Simulation summary

compound; symmetry; case; functional; remark; computed band gap [eV]; measured
CsRbPtCl6; F-43m; at 4 GPa; HSE06@PBE; -; 2.92; -
Ruddlesden-Popper HfSr2O4; I4/mmm; under 4 GPa; DFT (PBE); -; 3.72; -
rock-salt silver bromide; -; -; DFT (PBE); -; 0.69; band gap 2.69 eV (4.2 K, optical absorption)
H2MnO2; -; sheet, -1% biaxial strain in its plane; DFT (PBEsol); doubtful: the gap is so narrow that the bands may be crossed or inverted; 0.02; -
tetragonal Fe2KAs2; I4/mmm; under uniaxial strain of -3% in the [110] direction; DFT (PBE); -; 0.00; unstrained Fe2KAs2 (I4/mmm): band gap 0 eV (a metal, no gap)
rhombohedral SrBaO2; R-3m; (0001) biaxial strain, ε = -3%; HSEsol; -; 3.84; -
wurtzite beryllium selenide; -; (0001) biaxial strain, ε = -3%; DFT (PBEsol); -; 2.63; unstrained BeSe (adamantine, F-43m): band gap 4.3 eV (300 K)
cubic Zn3La2Sb4; P-43m; under 1 GPa; DFT (PBE); -; 0.55; -
trigonal PtSnS4; P3m1; under uniaxial strain of -1.6% in the [11-20] direction; HSE06@PBE; -; 1.38; -
trigonal ZnCd2MgO4; P3m1; -; r2SCAN+D4; -; 0.76; -
rutile tin dioxide; -; (001) biaxial strain, ε = +1.5%; PBE0; -; 2.95; SnO2 (P42/mnm): band gap 3.6 eV (n-type)
tetragonal Cs3BrI2; P4/mmm; ε_biax = +1.5% in the (001) plane, all other strains zero; DFT (PBEsol); -; 3.74; -
hexagonal GST-147; -; (0001) biaxial strain, ε = -0.8%; HSE06@PBE; doubtful: the step to a band edge, which was taken from another method's bands, may not hold here; 0.35; GeSb4Te7 (amorphous): optical gap 0.5 eV (film, optical transmission)
monoclinic trititanium pentoxide (Ti3O5); C2/m; (100) biaxial strain, ε = -0.5%; GFN1-xTB (tight binding); -; 0.00; unstrained Ti3O5 (C2/m): band gap 0.14 eV
CoPtSi4; P4/mmm; on the lattice of CoNiSi4; WC+SOC; -; 0.00; -
tetragonal Sn7Ir5; I4mm; (001) biaxial strain, ε = -3%; DFT (PBE); -; 0.00; -
ilmenite-type silver bismuthate; -; (0001) biaxial strain, ε = -1.6%; RPBE; -; 0.00; unstrained AgBiO3 (R-3): optical gap 0.8 eV (diffuse reflectance)
orthorhombic sodium hydroxide (NaOH); Pbcm; (010) biaxial strain, ε = +1.5%; DFT-LDA; doubtful: it relaxed to a cell whose proportions differ from the given one's by over 8%; 3.68; -
wurtzite ZnTe; P63mc; -; GW (G₀W₀@PBE); -; 2.28; ZnTe (P63mc): band gap 2.3 eV (nanostructure, micro-photoluminescence of single nanowires at room temperature)
CdZnSeTe; Pmm2; -; GW (G₀W₀@PBE); -; 1.07; -
rhombohedral Ta2LiKO6; R32; under 2 GPa; HSE06@PBE; -; 4.43; -
L12 AuCu3; Pm-3m; +1% uniaxial strain along [001]; DFT (PBE); -; 0.00; unstrained AuCu3 (Pm-3m): band gap 0 eV (a metal, no gap)
W2TeO9; Cmmm; -2.4% uniaxial strain along [100]; HSE06@PBE; -; 2.32; -
alpha-NaS; P-62m; at 0.5 GPa; HSE06@PBE; -; 1.87; -